{"compound": "LaCa2SbO6", "space_group": "#7", "method": "DFT (r2SCAN)", "refractive index n for polarisation along θ = 11° from z, φ = 180° from x": 1.934, "refractive index for light polarized along the b axis": 1.956, "refractive index n for polarisation along θ = 79° from z, φ = 0° from x": 1.962}
{"compound": "MgSrBaAsP", "space_group": "#36", "method": "r2SCAN and r2SCAN+rVV10", "n (E ∥ a)": 2.731, "refractive index for light polarized along the b axis": 2.715, "n (E ∥ c)": 2.757}
{"compound": "AsTeSe2", "space_group": "#1", "method": "r2SCAN and r2SCAN+rVV10", "refractive index n for polarisation along θ = 82° from z, φ = −14° from x": 2.556, "refractive index n for polarisation along θ = 53° from z, φ = −110° from x": 2.838, "refractive index n for polarisation along θ = 38° from z, φ = 87° from x": 3.123}
{"compound": "crawfordite (Na3SrCO7P)", "method": "DFT (r2SCAN)", "refractive index for light polarized along the b axis": 1.533, "refractive index n for polarisation along θ = 7° from z, φ = 0° from x": 1.562, "refractive index n for polarisation along θ = 83° from z, φ = 180° from x": 1.570, "experiment": "refractive index = 1.52 (crawfordite, at 589 nm, least principal value)"}
{"compound": "ordered AgCd0.5Zn1.5GaS4", "space_group": "#1", "method": "DFT (r2SCAN)", "refractive index n for polarisation along θ = 76° from z, φ = 89° from x": 2.382, "refractive index n for polarisation along θ = 16° from z, φ = −63° from x": 2.391, "refractive index n for polarisation along θ = 83° from z, φ = −179° from x": 2.413}
{"compound": "LaTa7O19 (lanthanum heptatantalate)", "space_group": "#188", "method": "DFT (r2SCAN)", "n_o": 2.240, "n (E ∥ c)": 2.310}
{"compound": "Ca3ZnO4", "space_group": "Pmn21", "method": "DFT (r2SCAN)", "n (E ∥ a)": 1.835, "refractive index for light polarized along the b axis": 1.824, "n (E ∥ c)": 1.845}
{"compound": "Ag3NbTe2Se2", "space_group": "Cmm2", "method": "DFT (r2SCAN)", "n (E ∥ a)": 2.567, "refractive index for light polarized along the b axis": 2.528, "n (E ∥ c)": 2.491}
{"compound": "SiO2 (silicon(IV) oxide)", "space_group": "#180", "method": "DFT (r2SCAN)", "n_o": 1.506, "n (E ∥ c)": 1.512, "experiment": "refractive index = 1.53 (high quartz, at 589 nm, in the basal plane), refractive index = 1.54 (high-temperature quartz, at 589 nm, along c, high-temperature form)"}
{"compound": "orthorhombic germanium disulphide", "method": "DFT (r2SCAN)", "n (E ∥ a)": 2.235, "refractive index for light polarized along the b axis": 2.278, "n (E ∥ c)": 2.081, "experiment": "refractive index = 2.25 (orthorhombic, single crystal, least principal value, yellow light)"}
{"compound": "BaGe4O9", "space_group": "P321", "method": "DFT (r2SCAN)", "n_o": 1.807, "n (E ∥ c)": 1.787, "experiment": "refractive index = 1.797 (at 589 nm, in the basal plane, polarizing microscope), refractive index = 1.783 (at 589 nm, along c, polarizing microscope)"}
{"compound": "Ca2Nb2O7 (calcium pyroniobate)", "space_group": "#36", "method": "DFT (r2SCAN)", "n (E ∥ a)": 2.148, "refractive index for light polarized along the b axis": 2.046, "n (E ∥ c)": 2.086, "experiment": "Ca2Nb2O7 (phase not stated): refractive index = 2.16 (single crystal, middle principal value)"}